First-principles data

intermetallic Ru₂FeSn (Fm3̄m, #225); PBEsol; cell volume per atom 14.5 Å³ per atom; vs measured: volume 14.91 Å³/atom (diffraction)
ordered MoSe₀.₅Te₁.₅ (P6̄m2, #187), point defect As_Se, 1 of 6 replaced; rev-vdW-DF2; substitution energy 1.06 eV